Simulation summary

[evGW0@PBEsol] Sn3Br2I4 (P-3m1): computed energy gap = 2.7 eV
[HISS] H4MnSb3NS6 (R3): computed energy gap = 2.6 eV
[HSE12s] AgCd2InSe4 (I-42m): computed energy gap = 1.3 eV
[HSE06] Ag2SnSSe2 (Cmc2_1): computed energy gap = 0.8 eV
[HSE06] Y4FeZn3 (P4/mmm) (remark: doubtful: the cell isn't fully relaxed): computed energy gap = 0.0 eV
[HSE06] Mg2Zn3SSe4 (R3m), +1.5% biaxial strain in the (10-10) plane: computed energy gap = 2.5 eV
[HSE06] Zn4SSe3 (Pmm2): computed energy gap = 2.5 eV
[HSE06] MnMoO4 (C2/c), keeping the CuMoO4 lattice: computed energy gap = 1.6 eV
[PBEsol] RbBe4As3 (P4/mmm): computed energy gap = 0.4 eV
[N12-SX] AgCNS (C2/c), uniaxial strain ∥ [100]: +3%: computed energy gap = 3.4 eV [measured: AgCNS (C2/c): band gap 3.4 eV (powder, nanostructure, diffuse reflectance)]
[SCAN] CsIF2 (R-3m): computed energy gap = 3.0 eV
[HSE06] CsB3S5 (P1): computed energy gap = 3.5 eV
[r2SCAN] Sr2AgO2Cl (R-3m): computed energy gap = 3.3 eV
[LAK] ZnMoO4 (I41/a): computed energy gap = 2.2 eV [measured: ZnMoO4 (wolframite, P2/c): band gap 3.22 eV]
[v2-sregTM] CrSn (P213) (remark: not the ground state): computed energy gap = 0.0 eV
[rVV10] C24H18N6 (P-1), (010) biaxial strain, ε = +1.2% (remark: doubtful: the gap is so narrow that the bands may be crossed or inverted): computed energy gap = 0.1 eV
[evGW@r2SCAN] C18Br6 (Fdd2), external pressure of 4.5 GPa: computed energy gap = 2.3 eV
[r2SCAN] Nb3Ru6AlNi2 (Immm): computed energy gap = 0.0 eV
[vdW-DF] TiMo3 (Fm-3m), +2% biaxial strain in the (111) plane: computed energy gap = 0.0 eV
[evGW0@r2SCAN] NiTa2Cl12 (P-1), uniaxial strain ∥ [100]: -3.6%: computed energy gap = 4.6 eV
[SOGGA11] YSc2GaN4 (Cm): computed energy gap = 0.8 eV
[r2SCAN+rVV10] Ca2CoCuO4 (Cmmm) (remark: doubtful: the gap is so narrow that the bands may be crossed or inverted): computed energy gap = 0.1 eV
[HSE06] WNi4Al3 (I4/mmm): computed energy gap = 0.0 eV
[HSE06] 3C-Ag, +1.5% biaxial (110) strain at constant perpendicular cell length: computed energy gap = 0.0 eV [measured: unstrained Ag (Fm-3m): band gap 0 eV (a metal, no gap)]
[PBEsol] Fe14AlSn (Cmmm), (010) biaxial strain, ε = -2%: computed energy gap = 0.0 eV
[PBEsol] Ag4Cl2IBr (Aem2): computed energy gap = 0.9 eV
[evGW0@r2SCAN] Sr4MgZnSb4 (Cm), (001) biaxial strain, ε = +1.5%: computed energy gap = 1.3 eV
[WC] BaScAgSe3 (P2_1/m), (001) biaxial strain, ε = +1.6%: computed energy gap = 0.6 eV
[vdW-DF-C09] Y2Ni6AlTl3 (C2/m): computed energy gap = 0.0 eV
[PBEsol] Nb3Ti2Mo2 (R-3m), keeping the Nb3W2Mo2 lattice: computed energy gap = 0.0 eV
[HSE06] LaZnHfAs3 (P2_1/m), uniaxial strain ∥ [001]: +1.2%: computed energy gap = 0.0 eV
[HSE06] CdMgS2 (I-42d), on the lattice of PbMgS2: computed energy gap = 2.5 eV